Computed values

Rb3NbTe2Se2 (space group Pnma, No. 62) was studied in r2SCAN+rVV10, where its V/N equals 38.2 Å³ per atom. Within r²SCAN, Nb5Si3B (space group P63/mcm, No. 193) is found to have a V/N of 14.8 Å³ per atom. Within r2SCAN+rVV10, Al2Te2Se (space group Imm2, No. 44) is found to have a V/N of 29.9 Å³ per atom. Al2CO (space group P63mc, No. 186) was studied in r2SCAN+rVV10, where its V/N equals 9.8 Å³ per atom. Within r2SCAN+rVV10, Y2Pd6Sn (space group P-3m1) is found to have a V/N of 18.5 Å³ per atom. Within r2SCAN+rVV10, the bismuth indium selenide Bi4InSe7 (space group P-3m1, No. 164) is found to have a V/N of 28.4 Å³ per atom. Within r2SCANh, Ag24(NO4)(PO4)7 (space group I23, No. 197) is found to have a V/N of 13.4 Å³ per atom. CuSe6Cl2 (space group P-1) was studied in r²SCAN, where its V/N equals 26.9 Å³ per atom. In experiments on KCrO2 (R-3m), the volume is 11.97 Å³/atom (diffraction). Within r2SCAN+U, KCrO2 (space group P63/mmc) is found to have a V/N of 12.0 Å³ per atom. Experimentally, TlCd(NO2)3 (R3) has a volume of 14.07 Å³/atom (diffraction). TlCd(NO2)3 (space group R3, No. 146) was studied in r2SCAN+rVV10, where its V/N equals 13.5 Å³ per atom. Within r2SCAN+rVV10, the silver iron molybdenum oxide AgFeMo2O8 (space group C2/c, No. 15) is found to have a V/N of 14.2 Å³ per atom. When Sr6Mg23 (Fm-3m) is measured, the volume is 28.60 Å³/atom (diffraction). Sr6Mg23 intermetallic (space group Fm-3m, No. 225) was studied in r²SCAN, where its V/N equals 28.5 Å³ per atom. Sc3SiTe2 (space group P-3m1, No. 164) was studied in r2SCAN+rVV10, where its V/N equals 23.7 Å³ per atom. the copper niobium oxide Cu3Nb2O8 (space group P-1, No. 2) was studied in HSE06, where its V/N equals 11.6 Å³ per atom. Within r²SCAN, A15 W3Si (space group Pm-3n) is found to have a V/N of 14.8 Å³ per atom. Within HSE06, the sodium niobium tungsten oxide NaNbWO6 (space group Imma, No. 74) is found to have a V/N of 15.2 Å³ per atom. Within r2SCAN+rVV10, the lanthanum gallium selenide LaGaSe2 (space group R-3m, No. 166) is found to have a V/N of 29.1 Å³ per atom. In the lab, ZnIn2Se4 (I-4) shows a volume of 26.60 Å³/atom (diffraction). Within HSE06, ZnIn2Se4 (space group I-4) is found to have a V/N of 27.7 Å³ per atom. Measurements on TiSe (P63/mmc) find a volume of 17.06 Å³/atom (diffraction). the titanium selenide TiSe (space group P63/mmc, No. 194) was studied in LDA, where its V/N equals 16.1 Å³ per atom. As measured, BaNdInO4 (P21/c) has a volume of 15.78 Å³/atom (293 K, diffraction). BaNdInO4 (space group P21/c) was studied in r²SCAN, where its V/N equals 16.0 Å³ per atom. Within r2SCAN+rVV10, Bi4As2S3 (space group P-3m1, No. 164) is found to have a V/N of 26.4 Å³ per atom. LaCu3 intermetallic (space group Cmcm, No. 63) was studied in r²SCAN, where its V/N equals 17.6 Å³ per atom. BaPt2Al (space group Pmmn) was studied in r²SCAN, where its V/N equals 23.8 Å³ per atom. Mg36MoIr17 intermetallic (space group P4/mmm, No. 123) was studied in r²SCAN, where its V/N equals 16.7 Å³ per atom. the lutetium scandium tungsten nitride LuSc15W16N48 (space group R3, No. 146) was studied in r2SCANh, where its V/N equals 11.5 Å³ per atom. Within r2SCAN+rVV10, the zirconium gallium antimonide Zr2GaSb3 (space group P-4m2, No. 115) is found to have a V/N of 22.3 Å³ per atom. Within r²SCAN, the cerium manganese silicide CeMn2Si2 (space group I4/mmm, No. 139) is found to have a V/N of 17.8 Å³ per atom. Within r2SCAN+rVV10, SrSiF6 (space group Fm-3m, No. 225) is found to have a V/N of 17.1 Å³ per atom. Ti2TaTl intermetallic (space group P4/mmm, No. 123) was studied in r²SCAN, where its V/N equals 18.6 Å³ per atom. Within r2SCAN+rVV10, YAgCd2 intermetallic (space group Cmcm, No. 63) is found to have a V/N of 22.1 Å³ per atom. Within r²SCAN, Al7VSi8O28 (space group P1, No. 1) is found to have a V/N of 10.7 Å³ per atom. As measured, Sr2MgSi2O7 (P-421m) has a volume of 13.81 Å³/atom (293 K, diffraction). Within r²SCAN, Sr-åkermanite (Sr2MgSi2O7) (space group P-421m) is found to have a V/N of 13.8 Å³ per atom.